DFT results

| Formula | Space group | System | Theory | Result | experiment |
|---|---|---|---|---|---|
| Al2Te5 | I4/m | at 300 kelvin | r²SCAN+rVV10 | κL ∥ a (within one 100 nm grain) 1.6 W/mK; intragrain lattice thermal conductivity along b for a grain size of 100 nm 1.6 W/mK; κL along c in a single 100 nm grain 2.5 W/mK | - |
| SnSe2 | I-42d | - | r²SCAN+rVV10 | frequency of the highest phonon mode 256 cm⁻¹; highest Γ-point LO phonon wavenumber 253 cm⁻¹; first moment of the normalized phonon density of states 135 cm⁻¹; Debye temperature θD from the average phonon frequency 258 K; width of the largest phonon bandgap 52 cm⁻¹; vibrational energy at 0 K 25.0 meV atom⁻¹ | SnSe2 (1T, CdI2-type, P-3m1): Debye temperature 180 K (powder, calorimetric, low-temperature heat capacity) |